{"formula": "Zn₂NBr", "case": "two-dimensional crystal, -1% equibiaxial in-plane strain", "xc": "DFT-PBE", "lowest optical phonon at the zone centre (negative if imaginary) [cm⁻¹]": 65.99}
{"formula": "AgMgAuSn", "sg": "F-43m, cubic", "case": "in the unit cell of LiMgAuSn", "xc": "LDA (VWN)", "density of states within about 0.2 eV of the Fermi level [states/eV per atom]": 0.292, "mean Fermi velocity [10⁵ m/s]": 8.897}
{"formula": "3C-SiC", "case": "-2.4% [001] uniaxial strain", "observed": "unstrained SiC (3C (zinc blende), F-43m): highest zone-centre phonon = 797.5 cm⁻¹ (292 K, FTIR reflectance)", "xc": "DFT-PBEsol", "remark": "without LO-TO splitting", "top optical phonon [cm⁻¹]": 798}
{"formula": "TaVO4", "sg": "P-421m", "xc": "DFT (LDA)", "net moment [μB per atom]": 0.33}
{"formula": "WS₂", "case": "two-dimensional crystal", "xc": "DFT-r2SCAN", "ionization potential [eV]": 5.93}
{"formula": "AgCoAl", "sg": "I4mm, tetragonal", "case": "+4.5% biaxial strain in (001), no Poisson relaxation", "xc": "MACE-MPA-0 (machine-learned potential)", "lowest optical phonon at the zone centre (negative if imaginary) [cm⁻¹]": 82.10}
{"formula": "chalcopyrite ZnSnP₂", "sg": "I-42d, tetragonal", "case": "(100) plane strained biaxially by +2.4%", "xc": "DFT (LDA)", "mean electron mass [electron masses]": 0.06}
{"formula": "CdZn5O6", "sg": "Cm", "xc": "DFT-PBE", "volume [Å³ per atom]": 12.8}